- Cu₄PtO₅ (#10): r²SCAN atomic volume 11.2 Å^3/atom
- Ca2HgSi (Fm-3m): r²SCAN atomic volume 24.9 Å^3/atom
- LaFe₃P (#129): GGA-PBE atomic volume 16.8 Å^3/atom
- Li₅Zn₂P₃ (#44): LAK atomic volume 14.9 Å^3/atom
- H₄P₂O₇ (#1): r²SCAN+rVV10 atomic volume 11.8 Å^3/atom
- Li₂MgPb₅ (#12): r²SCAN atomic volume 26.7 Å^3/atom
- Y₂NiAuAl₆ (#99): r²SCAN atomic volume 18.6 Å^3/atom
- Cs₂InGaTe₄ (#121): r²SCAN atomic volume 39.4 Å^3/atom
- L12 ScIn₃: GGA-PBE atomic volume 23.4 Å^3/atom [expt.: volume 22.18 Å³/atom (diffraction)]
- Sb₂O₃ (#143): GGA-PBE atomic volume 31.9 Å^3/atom [expt.: Sb2O3 (Fd-3m): volume 17.17 Å³/atom (diffraction)]
- GaAsO₃ (#163): r²SCAN+rVV10 atomic volume 13.1 Å^3/atom
- BaSnF₄ (#123): r²SCAN atomic volume 18.1 Å^3/atom
- Cs₂BaEuCl₆ (#14): GGA-PBE atomic volume 38.4 Å^3/atom
- AgZnF₄ (#14): r²SCAN+rVV10 atomic volume 12.7 Å^3/atom
- Cr₂Nb₄O₁₃ (#12): r²SCAN+U atomic volume 13.1 Å^3/atom
- BaZn₅ (#63), spin-restricted: r²SCAN atomic volume 19.6 Å^3/atom